Simulation summary

| compound | space group | case | theory | formation energy from the elements [eV per atom] | experimental value |
|---|---|---|---|---|---|
| In2MoO6 | P321 | - | r2SCAN+rVV10 | -1.97 | - |
| wurtzite CdS | P6₃mc, hexagonal | - | r²SCAN | -0.81 | formation enthalpy = -149.4 kJ/mol (hexagonal, 298 K) |
| K₂Sn₃O₇ | Pnma, orthorhombic | - | r²SCAN | -1.89 | - |
| Cd₂MnTeO₆ | P2₁/c, monoclinic | - | HSE | -1.30 | - |
| MgSn2O5 | Cmcm | - | HSE | -1.93 | - |
| Sc4TiCo5 | P4/mmm | - | r2SCAN+rVV10 | -0.32 | - |
| HfPdCu₂ | Pmmn, orthorhombic | - | r²SCAN | -0.40 | - |
| L12 HfRh₃ | - | - | r²SCAN | -0.79 | - |
| Fe₃₁Ga | Fm3̄m, cubic | - | r²SCAN | -0.02 | - |
| CaMnFeGe2 | I-4m2 | - | r²SCAN | -0.38 | - |
| Zr₄RhAg | P4/mmm, tetragonal | - | r²SCAN | -0.35 | - |
| PrY₇Ta₂₄N₄₈ | Cm, monoclinic | - | r2SCANh | -1.38 | - |
| TmNiIr | Imma, orthorhombic | - | r²SCAN | -0.77 | - |
| ordered Mg₀.₅Zn₀.₅O | Pna2₁, orthorhombic | - | HSE | -2.13 | - |
| HfTi₂N | Cmmm, orthorhombic | - | r²SCAN | -1.12 | - |
| RbLiHPO₃ | C2, monoclinic | - | r2SCAN+rVV10 | -2.12 | - |
| ordered CaGa₀.₅Al₀.₅ | Cmcm, orthorhombic | - | r²SCAN | -0.41 | - |
| LiPt₆Zn₂ | P4₂/mnm, tetragonal | - | r²SCAN | -0.45 | - |
| YScBiO | P4/nmm, tetragonal | - | r2SCAN+rVV10 | -1.94 | - |
| Sc₅HfN₅ | C2/m, monoclinic | - | r²SCAN | -1.97 | - |
| CsCl-type VTc | - | - | r²SCAN | -0.45 | - |
| Ag2InGaTe4 | I-4 | - | HSE06+D3 | -0.30 | - |
| Pd₂AuH₂ | I4/mmm, tetragonal | - | r²SCAN | -0.09 | - |
| CaZn(CO₃)₂ | R3̄, rhombohedral | - | r2SCAN+rVV10 | -2.05 | - |
| body-centered cubic Pd | - | NSP calculation | r²SCAN | 0.05 | - |
| Zr₂Fe₃Al | P6₃/mmc, hexagonal | - | r2SCAN+rVV10 | -0.31 | - |
| GaAl₂P₃ | Cc, monoclinic | - | r2SCAN+rVV10 | -0.65 | - |
| ThAsSe | P4/nmm, tetragonal | - | r²SCAN | -1.64 | - |
| Ge₂Te₃ | P3̄1m, trigonal | - | r²SCAN | -0.03 | - |
| AsS | Pbcn, orthorhombic | - | r2SCAN+D4 | -0.14 | AsS (realgar (β)): formation enthalpy = -0.174 eV/atom (298 K) |
| Mg₂Pt₅Ge | Cmmm, orthorhombic | - | r²SCAN | -0.73 | - |
| hexagonal VSi₂ | - | - | GGA-PBEsol | -0.59 | formation enthalpy = -112 kJ/mol (give or take 0.021, by high-temperature calorimetry) |